Calculated properties

Se_Te (site 3 of 5) in triclinic Bi2Sb4Te9 (P-1, #2) (sublattice concentration 1/18) was studied in DFT-LDA (remark: doubtful: it includes the strain energy of another functional's geometry), where its energy of substitution equals -0.18 eV.
Va_Ge^{×} (5-fold site) in orthorhombic LaRhGe3 (Fmm2, #42) (+1.2% biaxial strain in the (110) plane of the ordered structure, 25-atom supercell, referenced to the pure elements) was studied in optB88-vdW (remark: doubtful: it includes the strain energy of another functional's geometry), where its formation enthalpy equals 1.12 eV.
Within DFT (r2SCAN), the (001) surface of monoclinic Mn2SiGe (P21, #4) (9.2 Å slab) is found to have a calculated bandgap of 0.00 eV.
tialite (dialuminium titanium pentaoxide) was studied in rigid-ion Morse (force field) (remark: doubtful: it relaxed to a cell whose proportions differ from the given one's by over 8%), where its atomic volume equals 10.2 Å3/atom.
Within MACE-MPA-0+D3(BJ) (machine-learned potential), trigonal HfZr3P4I4 (P3m1, #156) is found to have a C44 of 5.16 GPa, a largest normal-mode wavenumber at the simulation cell's Brillouin-zone center of 299.7 cm-1, an energy relative to the composition-weighted average of ZrPI and HfPI in their P3m1 forms of -4.199 meV atom⁻¹ and a polycrystalline Poisson's ratio ν (Hill average) of 0.249.
Within Stillinger-Weber (force field), orthorhombic CdHgZnTe3 (Imm2, #44) is found to have an atomic volume of 31.9 Å3/atom.
Within DFT (r2SCAN), the (11-20) surface of PtSeTe (P3m1) (5.9 Å film) is found to have a DOS within ~0.2 eV of EF of 0.301 states/eV per atom.
Within DFT (r2SCAN), Te_i^{×} in NiAs-type magnesium telluride (P63/mmc, #194) (48-site supercell, μ_Mg at the Mg-rich limit) is found to have a formation enthalpy of 4.42 eV.
Within DFT (PBE), Rh2S3 (R-3c) is found to have an E_form of -0.49 eV/atom. In the lab, Rh2S3 (Pbcn) shows a formation enthalpy of -262.47 kJ/mol (298 K).
Within PBE+D3(BJ), Va_Hf^{×} (site 1 of 2) in trigonal Hf3ZrSe8 (P-3m1, #164) (cell size N_atoms = 36) is found to have an average outward movement of the atoms coordinating the defect site of -0.129 Å and a maximum change in position of a host atom of 0.145 Å.
The (100) surface of In2GaAs3 (I-4m2) (6.3 Å film) was studied in DFT (PBE), where its calculated lowest direct band-gap energy E_dir equals 0.769 eV.
A 2D form of SrCaCd2Br8 was studied in hybrid DFT (HSE06), where its electron affinity equals 3.76 eV.
Within DFT (PBEsol), the (11-20) surface of Ga2PBi (R3m) (8.4 Å film) (remark: doubtful: it includes the strain energy of another functional's geometry) is found to have an E_surf of 0.41 J/m².
The (110) surface of tetragonal tantalum monoarsenide (I41md, #109) (4.9 Å slab) was studied in DFT (r2SCAN) (remark: doubtful), where its WF equals 4.57 eV.
Within DFT (r2SCAN), Va_Bi^{×} in cubic trilithium bismuthide (Fm-3m, #225) (cell size N_atoms = 32) is found to have a total spin magnetic moment of the cell of 0.998 Bohr magnetons and a max. atomic spin moment ms of 0.021 Bohr magnetons.
The (110) surface of pyrite-type zinc diselenide (9.0 Å slab) was studied in PBE+D3(BJ), where its calculated bandgap equals 0.86 eV.
Sn_Sb in tetragonal In2SbBi (P4mm, #99) (dopant: Sn, 25%) was studied in LAK, where its DOS within ~0.4 eV of EF equals 0.368 states/eV per atom.
The (010) surface of fergusonite lanthanum orthoniobate (5.7 Å slab) was studied in DFT (PBEsol), where its valence band maximum below the vacuum level equals 6.84 eV.
Within DFT-LDA, In substituting for Ge in a sheet of GeSe2 (1 in 12) is found to have an energy of substitution of -0.26 eV.
Within DFT (PBE), the (010) surface of monoclinic CdHgZnS3 (Cm, #8) (4.1 Å slab) is found to have an E_surf of 0.21 J/m².
The (11-20) surface of hexagonal NaNbSeS (P-6m2, #187) (8.5 Å slab) was studied in HSEsol, where its calculated bandgap equals 0.47 eV.
Within PBEsol0, orthorhombic Mg3ZnS2Se2 (Fmm2, #42) (remark: doubtful: it includes the strain energy of another functional's geometry) is found to have an energy relative to the composition-weighted average of Zn2SSe and Mg2SSe in their P-4m2 forms of 7.954 meV atom⁻¹.
S_Se^{×} in trigonal In2Ga2S3Se (P3m1, #156) (+1.5% biaxial strain in the (0001) plane, 32-atom supercell) was studied in PBE+D3(BJ), where its average outward movement of the atoms coordinating the defect site equals -0.023 Å and its maximum change in position of a host atom equals 0.025 Å.
Within r2SCAN+rVV10, the (100) surface of orthorhombic MgPb (Pmma, #51) (16.0 Å slab) is found to have a WF of 3.82 eV.
The (110) surface of cubic aluminium antimonide (F-43m, #216) (13.2 Å slab) was studied in DFT-LDA, where its calculated lowest direct band-gap energy E_dir equals 1.270 eV. When bulk AlSb (F-43m) is measured, the smallest direct gap is 2.22 eV (300 K, optical).
Sn substituting for Ge in a sheet of GeGaSbTe4 (1 in 4) was studied in DFT (PBE) (remark: doubtful: it includes the strain energy of another functional's geometry), where its energy of substitution equals -0.35 eV.
trigonal Si3C2Ge (P3m1, #156) was studied in DFT-LDA, where its DOS within ~0.4 eV of EF equals 0.191 states/eV per atom.
A 2D form of α-tin(II) oxide (P4/nmm, #129) (1-layer) was studied in PBE+D3(BJ), where its cleavage energy Ecl equals 0.55 J/m².
Within r2SCAN+D3(BJ), a sheet of HfSn3S8 (P-3m1) (1 layer) is found to have an electron affinity of 5.80 eV.
Zr_Bi in cubic K2BiNbO6 (Fm-3m, #225) (sublattice concentration 1/4) was studied in DFT (r2SCAN) (remark: doubtful), where its total spin magnetic moment of the cell equals 0.328 Bohr magnetons and its max. atomic spin moment ms equals 0.027 Bohr magnetons.
pyrite-type palladium diselenide was studied in PET-MAD-S 1.6 (machine-learned potential), where its atomic volume equals 20.5 Å3/atom. In experiments on PdSe2 (Pbca), the volume is 21.20 Å³/atom (diffraction).
Cd_In in rhombohedral InGaAsSb (R3m, #160) (sublattice concentration 1/7) was studied in SevenNet-0 (machine-learned potential), where its energy of substitution equals 0.15 eV.